Calculated properties

With GFN1-xTB (tight binding), we obtain for Ga$_{7}$PAs$_{6}$ (space group R3m) a V/N of 23.8 Å³/atom. With DFT-PBEsol, we obtain for HfTi2IrSi4 (space group Pm) a V/N of 14.8 Å³/atom. Experiment gives AgCl (Fm-3m) a volume of 21.33 Å³/atom (diffraction). With DFT-PBE, we obtain for AgCl (space group F-43m) a V/N of 27.7 Å³/atom. Calculations on ZrHf$_{3}$S$_{8}$ (space group I$\bar{4}$2m) with DFT-PBEsol yield a V/N of 19.9 Å³/atom.